Task: estimate the DFT (LDA) result for the (001) surface of SiGe [Pmma] (5.5 Å film, hydrogen-capped).
Answer: distance between the film's outermost nuclei other than H 4.005 Å and shortest distance between two atoms other than H 2.351 Å

Task: estimate the DFT (PBEsol) result for CuRu [P4/mmm].
Answer: density of states within about 0.4 eV of the Fermi level 1.253 states/eV per atom

Q: What does DFT (PBEsol) give for a neutral Al vacancy defect (site 4 of 4) in ordered Ga₀.₅Al₀.₅P₀.₃₇₅As₀.₆₂₅ [Pm] (periodic cell with 32 atoms)?
A: The mean outward shift of the defect site's first shell of neighbours is -0.114 Å and the largest shift of a host atom is 0.274 Å.

Q: What does PBE0@PBE give for BaBe₃O₄ [P6̄2c]?
A: The calculated widest gap near the Fermi level is 6.646 eV and the calculated gap between filled and empty levels is 6.646 eV.

Q: What does PET-OMat-S+D3(BJ) (machine-learned potential) give for a nanosheet of ordered SnPtS₃.₅Se₀.₅ [Cm] (2L)?
A: The cleavage energy is 0.38 J/m2.

Task: estimate the DFT (PBE) result for a neutral Cd vacancy defect in CdSiN₂ [R3m] (periodic cell with 28 atoms).
Answer: net spin moment of the cell 2.072 μB and largest spin moment on one atom 0.332 μB

Q: What does SCAN give for Si replacing N (site 3 of 4) in ordered AlTa₀.₅Nb₀.₅N₂O [P1] (1-in-12 replacement)?
A: The net spin moment of the cell is 1 μB and the largest spin moment on one atom is 0.194 μB.

Task: estimate the MACE-MPA-0 (machine-learned potential) result for ordered Cd₀.₅Zn₀.₅Al₁.₅Ga₀.₅O₄ [R3m].
Answer: bulk modulus 169 GPa

Task: estimate the r2SCAN+rVV10 result for boron nitride [P6̄m2].
Answer: volume 8.7 Å³/atom
Experimentally, BN (F-43m) has a volume of 5.91 Å³/atom (diffraction).

Q: What does DFT (r2SCAN) give for Ba₄TiFeTa₂O₁₂ [I4/mmm]?
A: The density is 7.443 g/cm³, the mean distance to the nearest neighbour is 2.143 Å, the lattice constant a is 5.724 Å, the lattice constant c is 16.43 Å, the mean distance from Fe to its 6 nearest neighbours is 2.112 Å and the mean distance from Ti to its 6 nearest neighbours is 2.009 Å.

Task: estimate the DFT (PBE) result for a (010) film of TaMo (about 9 Å thick ({110} on the underlying cubic axes), with W for the outermost Ta).
Answer: density of states within about 0.2 eV of the Fermi level 0.756 states/eV per atom

Q: What does r2SCAN+rVV10 give for a nanosheet of WReS₄ [Cm] (1-layer-thick film)?
A: The density of states within about 0.2 eV of the Fermi level is 0.462 states/eV per atom.

Q: What does WC give for the (110) surface plane of PbLi₂Sn [Fm3̄m] (film thickness 9.9 Å) (remark: doubtful: it includes the strain energy of another functional's geometry)?
A: The surface energy is 0.57 J/m2.

Q: What does PBE+D3(BJ)-ATM give for the (11-20) surface of wurtzite AlAs [P63mc] (10.0 Å film)?
A: The electron affinity is 3.88 eV.
Measurements on AlAs (F-43m) find an electron affinity of 3.5 eV (approximate value).

Q: What does DFT (PBE) give for the (100) surface of rutile GeO2 [P42/mnm] (6.6 Å film)?
A: The electron affinity is 6.34 eV.

Task: estimate the DFT (PBEsol) result for neutral interstitial Xe in ordered Hf₀.₂₅Ti₀.₇₅O₂ [C222] (vs. pure elements, 36 atoms/cell).
Answer: formation energy 7.36 eV

Task: estimate the DFT (PBE) result for the (110) surface plane of RuNiCu [I4mm] (film thickness 3.7 Å).
Answer: surface energy 2.09 J/m2

Q: What does MACE-MPA-0 (machine-learned potential) give for Ni replacing Ir in IrCuAl₄ [I422] (1-in-4 replacement)?
A: The substitution energy is 0.85 eV.

Q: What does MACE-MPA-0 (machine-learned potential) give for W₂CoNi [Pmmm]?
A: The bulk modulus is 295 GPa.

Task: estimate the DFT (r2SCAN) result for ordered Zr₀.₅Ti₀.₅O₂ [Pmc2₁] (remark: doubtful: it includes the strain energy of another functional's geometry).
Answer: formation energy -3.40 eV/atom
Measurements on ZrTiO4 (alloy, Pbcn) find a formation enthalpy of -2024 kJ/mol, or -3.496 eV/atom (298.15 K, oxide-melt solution calorimetry).

Task: estimate the RPBE result for the (001) surface plane of ZrTa₂Si₆ [C222] (film thickness 20.1 Å).
Answer: density of states within about 0.2 eV of the Fermi level 0.383 states/eV per atom

Task: estimate the PBE+D3(BJ) result for a neutral S vacancy defect (next to 3 In) in ordered In₀.₂₅Ga₀.₇₅Se₀.₅S₀.₅ [P3m1] (periodic cell with 32 atoms).
Answer: mean outward shift of the defect site's first shell of neighbours -0.234 Å and largest shift of a host atom 0.237 Å

Q: What does DFT (PBEsol) give for L10 iron platinum [P4/mmm]?
A: The density of states within about 0.2 eV of the Fermi level is 0.638 states/eV per atom, the mean Fermi velocity is 5.240 10⁵ m/s, the spin polarisation near the Fermi level is -37.46 % and the largest spin moment on one atom is 2.911 μB.
In experiments on it, the ordered moment is 2.8 μB (for Fe, by neutron diffraction, on a bulk sample).

Task: estimate the PET-OMat-S (machine-learned potential) result for the (112̄0) surface plane of AgAl [P6̄m2] (film thickness 4.4 Å).
Answer: surface energy 0.91 J/m2